GaP(110) slab, 13.5 Å film / PBE / ionization energy 5.29 eV; vs experimental value: ionisation energy = 5.98 eV (single crystal, (110) face, 1x1 surface)
zinc-blende GaAs in F-43m, (110) surface, 8.0 Å film / PBEsol / ionization energy 4.99 eV; vs experimental value: ionisation energy = 5.5 eV (zinc blende, single crystal, (110) face, cleaved in UHV)
2H-AlP(11-20) slab, 9.7 Å film / revTPSS / ionization energy 5.82 eV
WO2 in R3m, rhombohedral, two-dimensional (2D) nanosheet, 1 layer / LDA / ionization energy 6.78 eV
LaSbTe in P4/nmm, (100) surface, 4.4 Å film / PBE / ionization energy 4.71 eV
KInTe2(101) slab in I4/mcm, tetragonal, 5.7 Å film / rSCAN / ionization energy 4.73 eV
9R-ZnS(11-20) slab in R3m, rhombohedral, 3.8 Å film / HSE06 / ionization energy 6.92 eV; vs experimental value: ZnS (phase not stated): ionisation energy = 7.5 eV
CuI in P3m1, trigonal, two-dimensional (2D) nanosheet, 2 layers / PBEsol+D3(BJ) / ionization energy 4.73 eV; vs experimental value: CuI (F-43m): ionisation energy = 6 eV (photoemission threshold)
YNbO4(001) slab in P2/c, monoclinic, 7.9 Å film / PBEsol / ionization energy 7.21 eV
CaSO4 in F-43m, (110) surface, 9.0 Å film / PBE+D4 / ionization energy 6.65 eV
SnGeTe2, two-dimensional (2D) nanosheet / PBEsol (remark: doubtful) / ionization energy 3.97 eV
Ga3Al2Sb5(100) slab in Imm2, orthorhombic, 8.7 Å film / PBE / ionization energy 4.49 eV
Ge2SSe in P21/m, monoclinic, two-dimensional (2D) nanosheet, 3 layers / WC / ionization energy 4.91 eV; vs experimental value: Ge2SSe (alloy, Pnma): ionisation energy = 5.6 eV (XPS)
Ba2PCl(11-20) slab in R-3m, rhombohedral, 4.6 Å film / PBEsol / ionization energy 2.99 eV
Al4In2TeSe3S2, two-dimensional (2D) nanosheet / HSE06@PBE (remark: doubtful) / ionization energy 6.46 eV
Pb2Sn4Se3Te3(110) slab in P2/m, monoclinic, 7.6 Å film / r2SCAN / ionization energy 4.98 eV